DFT results

Compound; Symmetry; System; Method; Remark; Volume [Å³ per atom]; measured
Cu2MnSn; Ama2, no. 40; -; PET-OMat-S (machine-learned potential); not the ground state; 14.9; Cu2MnSn (Fm-3m): volume 14.72 Å³/atom (diffraction)
TaSi4C5; P3m1, no. 156; (0001)-plane biaxial strain: +0.75%; PET-OMat-S (machine-learned potential); -; 11.4; -